RPBE predicts that potassium blue bronze (K3Mo10O30) has a total magnetic moment per atom of 0.00 μB per atom.

PET-OMat (a learned potential that was trained on PBE), at its own relaxed structure and not DFT's predicts that Hf2Au in I4/mmm, tetragonal has an enthalpy of formation of -0.45 eV/atom.

HSE06 hybrid DFT gives C15 yttrium dialuminide a V/N of 20.3 Å^3/atom.

revPBE+D3 gives monoclinic CuF2 in P21/c a calculated Eg of 0.66 eV.

HSEsol predicts that L12-ordered Mn3Ir has an enthalpy of formation of -0.34 eV/atom.

r2SCANh predicts that zircon (ZrSiO4) (remark: of the electrons alone, at long wavelengths) has a refr. index of 1.93 and an optical birefringence of 0.0507. Measurements on ZrSiO4 (I41/amd) find a refractive index of 1.92 (zircon, at 589 nm, 293 K) and a size of the birefringence of 0.06 (zircon, single crystal, at 589 nm).

r2SCAN+rVV10 gives Tl3TaS4 in I-43m, cubic a calculated Eg of 2.81 eV. When it is measured, the band gap is 2.6 eV.

r2SCANh gives Ba2InSbSe5 in Cmc21, orthorhombic an enthalpy of formation of -1.43 eV/atom.

r2SCANh gives caesium silver antimony chloride double perovskite a V/N of 30.6 Å^3/atom. Experimentally, it has a volume of 30.32 Å³/atom (213 K, diffraction).

rev-vdW-DF2 gives TbInO3 in P63cm a unit-cell parameter a of 6.330 angstrom and a c-axis length of 12.324 angstrom. In experiments on it, a = 6.319, c = 12.295 Å (hexagonal YMnO3 type).

vdW-DF2 predicts that tetravanadium heptoxide (V4O7) in P-1, triclinic has a V spin moment of 1.30 μ_B.

DFT (PBE) predicts that europium hexaboride (EuB6) in Pm-3m, cubic has a unit-cell parameter a of 4.155 angstrom. In experiments on it, a = 4.185 Å (cubic).

optB86b-vdW predicts that TiP-type molybdenum monocarbide has a rigidity modulus μ of the isotropic aggregate of 141 GPa, an isotropic Young's modulus of 372 GPa, an effective isotropic Poisson ratio of 0.320, an elastic tensor component C11 of 521 GPa, an elastic tensor component C12 of 165 GPa and an elastic tensor component C13 of 318 GPa. Measurements on MoC (hexagonal) find a Poisson's ratio of 0.204.

evGW0 gives spinel cadmium indium oxide (single point on the r2SCAN geometry) a calculated Eg of 2.89 eV.

vdW-DF-cx gives Sc2Co in I4/mcm, tetragonal a V/N of 17.9 Å^3/atom. As measured, Sc2Co (I4/mcm) has a volume of 19.04 Å³/atom (diffraction).

PBE+D3 predicts that C15 ZrCo2 has an enthalpy of formation of -0.37 eV/atom. Measurements on it find a formation enthalpy of -107 kJ/mol, or -0.371 eV/atom (298 K, direct synthesis calorimetry).

optB88-vdW gives cubic Laves phase NbCo2 a Nb spin moment of 0.00 μ_B and a Co spin moment of 0.00 μ_B.

DFT (PBE) predicts that HfAu2 in I4/mmm, tetragonal has a V/N of 18.7 Å^3/atom.

DFT (PBE) gives delafossite AgInO2 in R-3m a unit-cell parameter a of 3.337 angstrom and a c-axis length of 19.084 angstrom. Experiment gives it a = 3.276, c = 18.875 Å (3-layer polytype, powder X-ray diffraction).

r2SCAN meta-GGA gives tetragonal spinel lithium zinc niobate in P4322, tetragonal (geometry optimized at the r²SCAN-D4 level) an electronic contribution to the dielectric constant of 4.22.

r2SCAN0 predicts that rhombohedral divanadium trioxide (remark: in its own antiferromagnetic order) has a total magnetic moment per atom of 0.00 μB per atom.

vdW-DF-cx predicts that wolfram (W) has an elastic tensor component C33 of 549 GPa, an elastic tensor component C44 of 151 GPa and an elastic tensor component C66 of 151 GPa. As measured, W (Im-3m) has a C44 of 151.4 GPa (bcc, single crystal, 298 K).

vdW-DF2 gives calcite-type cobaltous carbonate a rigidity modulus μ of the isotropic aggregate of 47.8 GPa, an isotropic Young's modulus of 125 GPa, an effective isotropic Poisson ratio of 0.311, an elastic tensor component C11 of 211 GPa, an elastic tensor component C12 of 102 GPa and an elastic tensor component C13 of 67.5 GPa.

r2SCAN meta-GGA gives Na2CdSnS4 in C2, monoclinic a crystal cohesive energy of 3.24 eV/atom.